AlGa₄In₂As₇ (R3m) | vdW-DF-cx (remark: doubtful: it includes the strain energy of another functional's geometry) | E_f: -0.3 eV per atom
WMnCaO₆ (P312) | WC (remark: doubtful: it includes the strain energy of another functional's geometry) | E_f: -2.3 eV per atom
HgCdSeTe (R3m) | GGA-PBEsol | E_f: -0.3 eV per atom
HfZrPtCo (F-43m) | r2SCAN+rVV10 | E_f: -0.6 eV per atom
Pb2CaB2Se6 (C2/m) | PET-OMat-S (machine-learned potential) | E_f: -0.5 eV per atom
MgLu2B6 (P63/mmc) | GGA-PBEsol | E_f: -0.5 eV per atom
GaInFe₂Mn₄ (Pmmm) | vdW-DF-cx (remark: doubtful: it includes the strain energy of another functional's geometry) | E_f: 0.2 eV per atom
GaRuFe (Cm) | r²SCAN (remark: not the ground state; doubtful: it includes the strain energy of another functional's geometry) | E_f: -0.1 eV per atom
Al₂Pb₂O₅ (Immm) | r²SCAN | E_f: -2.0 eV per atom
Nb3Cr (C2/m) | AM05 (remark: doubtful: it includes the strain energy of another functional's geometry) | E_f: 0.1 eV per atom
Cd₄SrGe₃ (P4/mmm) | LDA (remark: doubtful: it includes the strain energy of another functional's geometry) | E_f: -0.2 eV per atom
SnHgAg₂SSe₃ (Cm) | rev-vdW-DF2 (remark: doubtful: it includes the strain energy of another functional's geometry) | E_f: -0.2 eV per atom
Ni₄Cr (I4/m) | rMS-RPBEl (remark: doubtful: it includes the strain energy of another functional's geometry) | E_f: 0.1 eV per atom
Ni₅Zn (Cmmm) | GGA-PBEsol | E_f: -0.1 eV per atom
TiSn₂S₆ (P3̄1m) | r²SCAN (remark: doubtful: it includes the strain energy of another functional's geometry) | E_f: -0.8 eV per atom
ScB₂C (Pmma) | PET-OMat-S (machine-learned potential) | E_f: -0.5 eV per atom
Gd2Pt5Si2 (P4/mmm) | GGA-PBEsol | E_f: -1.1 eV per atom
Co₈TaY₃ (R3m) | mBEEF (remark: doubtful: it includes the strain energy of another functional's geometry) | E_f: -0.1 eV per atom
Sn₃ZnPt₄Ce₂ (P4̄m2) | GGA-PBEsol | E_f: -0.7 eV per atom
Ir₂FeGe (Fm3̄m) | vdW-DF2 | E_f: 0.1 eV per atom
Pt₃Fe₅ (P4/mmm) | BEEF-vdW (remark: doubtful: it includes the strain energy of another functional's geometry) | E_f: -0.1 eV per atom
PdCuCoY₄ (P2/m) | GGA-PBEsol | E_f: -0.3 eV per atom
TaNb3W2Mo6 (Immm) | LAK (remark: doubtful: it includes the strain energy of another functional's geometry) | E_f: 0.0 eV per atom
Fe₈Pd₂CoMn (I4mm) | HSE (remark: doubtful: it includes the strain energy of another functional's geometry) | E_f: -0.1 eV per atom
TaK₂Cl₆ (Fm3̄m) | LDA | E_f: -1.8 eV per atom [experiment: formation enthalpy -1684 kJ/mol (powder, 298.15 K, National Bureau of Standards evaluation of thermochemical measurements)]
MoBaAsO₆ (P3̄1c) | MS1 (remark: doubtful: it includes the strain energy of another functional's geometry) | E_f: -2.1 eV per atom
HfAuAg4 (F-43m) | SG4 | E_f: 0.0 eV per atom
CrFe3S4 (P-43m) | MACE-MPA-0 (machine-learned potential) | E_f: -0.4 eV per atom
ordered Ta₂In₀.₅Ga₀.₅ (C2/m) | GGA-PBEsol | E_f: 0.0 eV per atom
VMoSiC3 (P3m1) | HSE (remark: doubtful: it includes the strain energy of another functional's geometry) | E_f: 0.2 eV per atom
C₄O₂S₄ (P2₁/c) | r2SCAN+D3(BJ) | E_f: -0.2 eV per atom
Al₅Cu₆Ta (Cmmm) | MACE-MPA-0 (machine-learned potential) | E_f: -0.1 eV per atom